Calculated properties

[DFT (LDA)] Zr4Co2FeNiIn2 [Amm2]: DOS near EF (about ±0.4 eV) = 0.896 states/eV per atom
[DFT-PBEsol] H2P2ZrO6 [P-3m1], sheet, 1 layer: electron affinity = 2.37 eV
[DFT-PBEsol] GeSiC [P3m1]: DOS near EF (about ±0.2 eV) = 0.210 states/eV per atom
[DFT-PBE] nickel monosilicide (NiSi), (001)-oriented slab, ~8 Å thick, outermost Si replaced by Ge: DOS near EF (about ±0.2 eV) = 0.381 states/eV per atom
[DFT (LDA)] ordered W0.25Mo0.75O3 [Cm], 2D form, 1L: hole effective mass (harmonic mean over directions) = 1.165 m_e
[DFT-PBE] TiMoN [P31m], neutral N vacancy (V_N) (site 1 of 2), supercell size: 27 atoms: DOS near EF (about ±0.4 eV) = 0.574 states/eV per atom
[DFT-r2SCAN] GaAl2Sb3 [P3m1]: unit-cell parameter a = 4.362 angstrom, cell length c = 10.68 angstrom, ρ = 4.614 g/cm3, average nearest-neighbor distance = 2.667 angstrom, closest atom–atom distance = 2.659 angstrom
[DFT-r2SCAN] tetragonal dizinc titanate, substitutional Sb on the Ti site (Sb_Ti), 1 out of 4 (remark: doubtful: two programs disagree under PBEsol): total spin magnetic moment of the cell = 0.925 μ_B, largest local magnetic moment (spin contribution) = 0.407 μ_B
[DFT-PBEsol] WC [Cmcm], (001) surface, 5.9 Å film: WF = 4.39 eV [expt.: WC (P-6m2): work function 3.6 eV (298 K)]
[revPBE] NiAs-type nickel monotelluride (10-10), 13.8 Å slab (remark: doubtful: it includes the strain energy of another functional's geometry): surface energy σ = 0.26 J/m^2
[DFT-PBE] ferrite (elemental iron), (110) facet, 4.0 Å slab: computed band gap = 0.00 eV [expt.: bulk Fe (Im-3m): band gap 0 eV (a metal, no gap)]
[DFT-PBE] ScHf3ZrAlN2 [P3m1]: DOS near EF (about ±0.4 eV) = 0.627 states/eV per atom